Simulation summary

Calculations on a neutral C interstitial in LaPd2GaGe (P4/nmm) (30-atom cell, from the pure elements) with r²SCAN+rVV10 yield a defect formation energy of 2.40 eV.
Calculations on Nb2 Si6 Ta1 (C222) with GGA-PBEsol yield a density of states within about 0.2 eV of the Fermi level of 0.384 states/eV per atom.
With PET-MAD-S 1.6 (machine-learned potential), we obtain for Mg2C3 (Pnnm) a volume of 12.6 Å³/atom.
With GGA-PBEsol, we obtain for a neutral Oᵢ center in Mg14 Sb1 Si1 (P-6m2) (32-atom supercell) a density of states within about 0.4 eV of the Fermi level of 0.351 states/eV per atom.
Calculations on the (110) surface of Ti3VFe4 (P4/mmm) (8.2 Å film) with r²SCAN (remark: doubtful) yield a work function of 4.45 eV.
With MACE-MPA-0 (machine-learned potential), we obtain for a neutral Liᵢ center in Al3 As4 In1 (I2₁2₁2₁) (32-atom simulation cell, with respect to the elemental phases) a defect formation energy of -0.35 eV.
With HSE, we obtain for a Pb_Ag center (site 2 of 4) in Ag1 Al1 (Fmm2) (substituted fraction x = 1/12) a substitution energy of 1.11 eV.
With r²SCAN, we obtain for a neutral Snᵢ center in Nb1 S6 Sn2 (R-3) (36-atom simulation cell, with respect to the elemental phases) (remark: doubtful: it includes the strain energy of another functional's geometry) a defect formation energy of -0.14 eV.
Calculations on quartz-type GeO₂ with r²SCAN yield an energy of formation of -1.76 eV/atom. Experimentally, it has a formation enthalpy of -132.6 kcal/mol, or -1.917 eV/atom (hexagonal).
With r²SCAN+rVV10, we obtain for a Ga4 Mo1 Rh5(110) slab (P4/mmm) (8.1-Å-thick slab) a density of states within about 0.2 eV of the Fermi level of 0.597 states/eV per atom.
Calculations on Ag1 Au2 Ca3 In3 (P-62m) with PET-OMat-S (machine-learned potential) yield an energy of formation of -0.60 eV/atom.
With r²SCAN, we obtain for a neutral V_In center (site 2 of 6) in As1 In6 P2 Sb3 (Pmm2) (24-atom simulation cell, with respect to the elemental phases) a defect formation energy of 3.04 eV.
With GAM, we obtain for Re substituting for Zn in chalcopyrite ZnSnP2 (I-42d) (1 in 8) (remark: doubtful) a net spin moment of the cell of 0.251 μB and a largest spin moment on one atom of 0.088 μB.
With MACE-MPA-0 (machine-learned potential), we obtain for a rutile VO₂(110) slab (9.6-Å-thick slab) a surface energy of 0.57 J/m2.
Calculations on a m-HfO₂(100) slab (15.1-Å-thick slab) with HSE yield a calculated band gap of 5.33 eV. Experiment gives bulk HfO2 (P21/c) a band gap of 5.9 eV.
With r²SCAN, we obtain for a neutral Liᵢ center in H6 Li1 Na2 Rh1 (P-3m1) (60-atom supercell) a largest shift of a host atom of 1.524 Å.
With MGGAC, we obtain for Mg2Hf2Pt3 (R-3m) a density of states within about 0.2 eV of the Fermi level of 0.387 states/eV per atom.
Calculations on Lu substituting for Ag (site 2 of 2) in 4H-Ag (P63/mmc) (1 in 36) with MACE-MPA-0 (machine-learned potential) yield a substitution energy of -0.79 eV.
Calculations on a neutral V_Si center (8-fold site) in Ca1 Si3 Zn4 (P4/mmm) (32-atom simulation cell, with respect to the elemental phases) with GGA-PBEsol yield a defect formation energy of 0.13 eV.
Calculations on Ag1 Cu2 Ni1 (R-3m) with GGA-PBEsol yield an elastic constant C13 of 105.3 GPa, an elastic constant C33 of 268.5 GPa, an elastic constant C44 of 47.20 GPa, a Poisson's ratio (Hill average) of 0.343, a longitudinal speed of sound in a polycrystal of 4.954 km/s and a transverse speed of sound in a polycrystal of 2.420 km/s.
Calculations on F1 H4 Mn1 O5 P1 (P-1) with optB86b-vdW+U yield a largest spin moment on one atom of 4.671 μB.
With optPBE-vdW, we obtain for Cu2 P2 Sn1 (P-3m1) a density of states within about 0.2 eV of the Fermi level of 0.439 states/eV per atom.
With HSE, we obtain for La1 Mg2 Pd1 (Cmcm) a bulk modulus of 55 GPa.
With r²SCAN, we obtain for Hf substituting for Ti in TiNb2Ga4 (I4/mmm) (1 in 4) a density of states within about 0.4 eV of the Fermi level of 0.360 states/eV per atom.